DFT results

We ran r2SCAN+rVV10 on the neodymium magnesium selenide Nd2MgSe4 [Fd-3m, cubic] and found that its volume is 29.9 Å³/atom.
As measured, CuAlSe2 (I-42d) has a volume of 21.54 Å³/atom (diffraction). When chalcopyrite CuAlSe2 [I-42d, tetragonal] is calculated with r2SCAN+rVV10, the volume is 21.4 Å³/atom.
We ran DFT (r2SCAN) on the tantalum fluoride Ta54F [P4/mmm, tetragonal] (no spin) and found that its volume is 17.9 Å³/atom.
We ran r2SCAN+rVV10 on the sodium manganese chloride NaMnCl4 [C2/c, monoclinic] and found that its volume is 23.4 Å³/atom.
When the scandium molybdenum nitride Sc3MoN4 [P2/c, monoclinic] is calculated with r2SCAN+rVV10, the volume is 10.8 Å³/atom.
When La2SnSb [Cmcm] is calculated with r2SCAN+rVV10, the volume is 33.5 Å³/atom.
We ran DFT (r2SCAN) on the Zr-Ga compound Zr63Ga [Im-3m, cubic] (no spin) and found that its volume is 23.0 Å³/atom.
When AlPO4 (P3221) is measured, the volume is 12.88 Å³/atom (298 K, diffraction). When AlPO4 [P2_1, monoclinic] is calculated with hybrid DFT (HSE06), the volume is 16.0 Å³/atom.